DFT results

PBEsol gives GaAl3N4 (Pm) (+2% biaxial strain in the (010) plane) a computed direct gap Eg,dir of 3.093 eV. In the lab, Al0.75Ga0.25N (alloy, wurtzite, P63mc) shows a band gap of 5.25 eV (film, 300 K, deep-UV photoluminescence).